Computed values

AuCs2Sb (Cmcm, no. 63) | PBEsol+D3(BJ) (remark: doubtful: it relaxed to a cell whose proportions differ from the given one's by over 8%) | volume 35.7 Å³ per atom
AlY (Pm-3m, no. 221) | PET-MAD-S 1.6 (machine-learned potential) | volume 23.4 Å³ per atom
Ba2FeO6Pb (Fm-3m, no. 225), under 12 GPa | PBEsol+U (remark: not the ground state) | volume 12.8 Å³ per atom
Ge4Nb3TiY2 (C222, no. 21) | PET-OMat-S (machine-learned potential) | volume 19.6 Å³ per atom
Pb2S3Sn4Te3 (P3m1, no. 156) | GGA-PBEsol | volume 27.8 Å³ per atom
BiC2Pb3Y8 (Amm2, no. 38) | GGA-PBEsol | volume 25.8 Å³ per atom
Y3VCo8 (R3m) | SevenNet-l3i5 (machine-learned potential) | volume 14.5 Å³ per atom
SrYMg4Ir2 (Amm2) | r²SCAN | volume 22.5 Å³ per atom
CaFeOTe (Cmcm, no. 63) | HSE | volume 20.8 Å³ per atom
CdNi3 (I4/mmm, no. 139) | OFR2 | volume 12.4 Å³ per atom
SiC (carborundum) (P-4m2, no. 115) | LDA | volume 10.4 Å³ per atom [experiment: SiC (R3m): volume 10.35 Å³/atom (diffraction)]
hexagonal hafnium diboride | GGA-PBEsol | volume 9.7 Å³ per atom [experiment: volume 9.90 Å³/atom (diffraction)]
CuPtZr4 (I422, no. 97), biaxially strained by -2% in the (100) plane | BEEF-vdW | volume 19.7 Å³ per atom
GaAl2As3 (P3m1) | PET-OMat-S+D3(BJ) (machine-learned potential) | volume 22.8 Å³ per atom
Fe7Sn (I4/mmm, no. 139), uniaxial [001] strain of -2% | GGA-PBEsol | volume 12.0 Å³ per atom
As2B5N2P (R3m, no. 160) | MACE-MPA-0 (machine-learned potential) | volume 10.2 Å³ per atom
C3In5N (P6_3mc, no. 186) | PET-OMAD-S (machine-learned potential) | volume 16.6 Å³ per atom
Sc4CGa2 (I4/mmm) | HSE | volume 19.4 Å³ per atom
CHo2N2O2 (P-3m1, no. 164), under 20 GPa | r²SCAN | volume 12.3 Å³ per atom
Pb4Sn2Se5Te (P3m1) | CAM-B3LYP+SOC (remark: doubtful: it relaxed to a cell whose proportions differ from the given one's by over 8%) | volume 32.8 Å³ per atom
AgCu5 (P-62m, no. 189) | r²SCAN | volume 12.5 Å³ per atom
C6H12Se2 (P-1) | r2SCAN+D3(BJ) | volume 10.3 Å³ per atom
C2MoN4RuTa4 (Cm, no. 8) | optPBE-vdW | volume 11.8 Å³ per atom
Pt5GaAs (P4/mmm) | TPSS | volume 15.8 Å³ per atom